Comparing methods with experiment: volume

### TmAu3 (Pmmn)
| source | value | notes |
|---|---|---|
| optB88-vdW | 19.6 Å³/atom | calculated |
| PBEsol | 18.58 Å³/atom | calculated |
| r²SCAN | 19.16 Å³/atom | calculated |
| PBE0 | 19.26 Å³/atom | calculated |
| PBE | 19.65 Å³/atom | calculated |
| vdW-DF-cx | 18.74 Å³/atom | calculated |
| HSE06 | 19.27 Å³/atom | calculated |
| LDA | 18.02 Å³/atom | calculated |
| lab | 18.83 Å³/atom | diffraction |

### α-K2AgF4
| source | value | notes |
|---|---|---|
| r²SCAN | 17.58 Å³/atom | calculated |
| PBE | 18.51 Å³/atom | calculated |
| lab | 17.95 Å³/atom | 200 K, diffraction |

### 9R-CsCoF3
| source | value | notes |
|---|---|---|
| r2SCAN+U | 16.66 Å³/atom | calculated |
| r²SCAN | 16.53 Å³/atom | calculated |
| lab | 16.69 Å³/atom | diffraction |

### rock-salt YbO
| source | value | notes |
|---|---|---|
| HSE06 | 14.49 Å³/atom | calculated |
| PBE+D3(BJ)-ATM | 13.61 Å³/atom | calculated |
| r2SCAN+D3(BJ)-ATM | 13.45 Å³/atom | calculated |
| PBE | 13.98 Å³/atom | calculated |
| PBE+SOC | 13.86 Å³/atom | calculated |
| PET-OMat-S (machine-learned potential) | 13 Å³/atom | calculated |
| r²SCAN | 13.57 Å³/atom | calculated |
| LDA | 12.68 Å³/atom | calculated |
| lab | 14.35 Å³/atom | diffraction |

### C11H13ClN2O (P-1)
| source | value | notes |
|---|---|---|
| r2SCAN+D4 | 9.482 Å³/atom | calculated |
| rVV10 | 9.441 Å³/atom | calculated |
| HSE06+D3 | 9.591 Å³/atom | calculated |
| r2SCAN+D3(BJ) | 9.4 Å³/atom | calculated |
| r2SCAN+rVV10 | 9.3 Å³/atom | calculated |
| lab | 9.93 Å³/atom | 296 K, diffraction |

### RbGe (P-43n)
| source | value | notes |
|---|---|---|
| r²SCAN | 36.29 Å³/atom | calculated |
| r2SCAN+rVV10 | 35.16 Å³/atom | calculated |
| lab | 35.92 Å³/atom | 296 K, diffraction |

### Ba2YGaTe5 (Cmc21)
| source | value | notes |
|---|---|---|
| HSE06 | 36.08 Å³/atom | calculated |
| PBE0 | 36.09 Å³/atom | calculated |
| PBE | 36.51 Å³/atom | calculated |
| revPBE+D3 | 33.97 Å³/atom | calculated |
| PBEsol | 34.15 Å³/atom | calculated |
| r²SCAN | 36.34 Å³/atom | calculated |
| r2SCANh | 36.25 Å³/atom | calculated |
| LDA | 32.98 Å³/atom | calculated |
| lab | 34.73 Å³/atom | 153 K, diffraction |

### Zn2(TeO3)Br2 (Pccn)
| source | value | notes |
|---|---|---|
| r2SCAN+rVV10 | 20.01 Å³/atom | calculated |
| lab | 20.48 Å³/atom | 293 K, diffraction |

### BaSn(OH)6 (P21/c)
| source | value | notes |
|---|---|---|
| r²SCAN | 10.35 Å³/atom | calculated |
| lab | 10.34 Å³/atom | 293 K, diffraction |

### B2 GdMg (Pm-3m)
| source | value | notes |
|---|---|---|
| PBE | 28.2 Å³/atom | calculated |
| PET-OMat-S (machine-learned potential) | 28.19 Å³/atom | calculated |
| PBEsol | 27.01 Å³/atom | calculated |
| MACE-MPA-0 (machine-learned potential) | 27.93 Å³/atom | calculated |
| r²SCAN | 28.05 Å³/atom | calculated |
| lab | 27.96 Å³/atom | diffraction |

### C7H13NO2 (P-1)
| source | value | notes |
|---|---|---|
| r2SCAN+rVV10 | 7.43 Å³/atom | calculated |
| lab | 8.07 Å³/atom | 293 K, diffraction |

### orthorhombic perovskite PbZrO3 (Pbam)
| source | value | notes |
|---|---|---|
| HSE06 | 14.33 Å³/atom | calculated |
| PBE0 | 14.33 Å³/atom | calculated |
| SevenNet-0 (machine-learned potential) | 14.92 Å³/atom | calculated |
| r²SCAN | 14.38 Å³/atom | calculated |
| PBEsol | 14.13 Å³/atom | calculated |
| r2SCANh | 14.3 Å³/atom | calculated |
| BEEF-vdW | 14.81 Å³/atom | calculated |
| PET-OMat-S (machine-learned potential) | 14.68 Å³/atom | calculated |
| lab | 14.25 Å³/atom | 300 K, diffraction |

### Na3Ca3AlSb4 (P63mc)
| source | value | notes |
|---|---|---|
| HSE06+D3 | 28.03 Å³/atom | calculated |
| r2SCAN+rVV10 | 29.67 Å³/atom | calculated |
| lab | 30.01 Å³/atom | 200 K, diffraction |

### cubic Cs2AgBiCl6
| source | value | notes |
|---|---|---|
| rev-vdW-DF2 | 31.24 Å³/atom | calculated |
| LDA | 28.81 Å³/atom | calculated |
| r²SCAN | 31.62 Å³/atom | calculated |
| rVV10 | 31.65 Å³/atom | calculated |
| PBE | 32.79 Å³/atom | calculated |
| PBEsol | 30.4 Å³/atom | calculated |
| SevenNet-0 (machine-learned potential) | 32.9 Å³/atom | calculated |
| PBE0 | 32.36 Å³/atom | calculated |
| lab | 31.43 Å³/atom | 293 K, diffraction |

### α-InCl (P213)
| source | value | notes |
|---|---|---|
| r²SCAN | 29.49 Å³/atom | calculated |
| PBE0 | 30.82 Å³/atom | calculated |
| PET-OMATPES (a learned potential that was trained on r2SCAN), at its own relaxed structure and not DFT's | 29.58 Å³/atom | calculated |
| r2SCAN0 | 30.06 Å³/atom | calculated |
| MACE-MPA-0 (a learned potential that was trained on PBE), at its own relaxed structure and not DFT's | 32.03 Å³/atom | calculated |
| PBE | 31.18 Å³/atom | calculated |
| vdW-DF-cx | 27.84 Å³/atom | calculated |
| vdW-DF3-opt2 | 28.67 Å³/atom | calculated |
| lab | 29.56 Å³/atom | diffraction |

### Sr2Co(OH)6 (P21/c)
| source | value | notes |
|---|---|---|
| r2SCAN+U | 9.53 Å³/atom | calculated |
| lab | 9.54 Å³/atom | 298 K, diffraction |